Simulation summary

Q: What does PBE0@PBE give for α-Si$_3$N$_4$ [No. 159]?
A: The calculated widest DOS gap near the Fermi level E$_F$ is 6.801 eV and the calculated HOMO-LUMO energy gap ΔE$_{HL}$ is 6.801 eV.
In the lab, it shows an optical gap of 5.6 eV (powder, diffuse reflectance edge).

Q: What does HSE06@PBE give for neutral Sn on the Ge site (Sn$_{\mathrm{Ge}}$) in ordered Ge$_{0.25}$Sn$_{0.75}$O$_2$ [No. 10] (supercell of 48 atoms)?
A: The calculated widest DOS gap near the Fermi level E$_F$ is 2.927 eV and the calculated HOMO-LUMO energy gap ΔE$_{HL}$ is 2.927 eV.

Q: What does optB88-vdW give for a neutral F vacancy defect (Vac$_{\mathrm{F}}$) in cubic CaF$_2$ (supercell of 24 atoms)?
A: The calculated widest DOS gap near the Fermi level E$_F$ is 5.359 eV and the calculated HOMO-LUMO energy gap ΔE$_{HL}$ is 0.725 eV.
In experiments on undoped CaF2 (Fm-3m), the band gap is 12.0 eV (approximate value).

Task: estimate the GGA-PBEsol result for a neutral O vacancy defect (Vac$_{\mathrm{O}}$) (site 2 of 6) in MgZn$_2$O$_3$ [No. 156] (supercell of 36 atoms).
Answer: calculated widest DOS gap near the Fermi level E$_F$ 1.478 eV and calculated HOMO-LUMO energy gap ΔE$_{HL}$ 1.478 eV
When MgZn2O3 (alloy, P63mc) is measured, the band gap is 3.99 eV (film, optical transmission).

Q: What does HSE06 give for InAlS3 [R32]?
A: The calculated widest DOS gap near the Fermi level E$_F$ is 2.312 eV and the calculated HOMO-LUMO energy gap ΔE$_{HL}$ is 2.312 eV.

Q: What does HSE06 give for ordered InP$_{0.5}$Sb$_{0.5}$ [No. 115]?
A: The calculated widest DOS gap near the Fermi level E$_F$ is 0.396 eV and the calculated HOMO-LUMO energy gap ΔE$_{HL}$ is 0.396 eV.

Q: What does GGA-PBEsol give for an In dopant on a Si site (In$_{\mathrm{Si}}$) (site 2 of 3) in ordered Ge$_{0.25}$Si$_{0.75}$C [No. 156] (16.7% In-doped)?
A: The calculated widest DOS gap near the Fermi level E$_F$ is 0.539 eV and the calculated HOMO-LUMO energy gap ΔE$_{HL}$ is 0.000 eV.

Task: estimate the HSE06@PBE result for Na2TaNbO6 [R3].
Answer: calculated widest DOS gap near the Fermi level E$_F$ 6.224 eV and calculated HOMO-LUMO energy gap ΔE$_{HL}$ 6.224 eV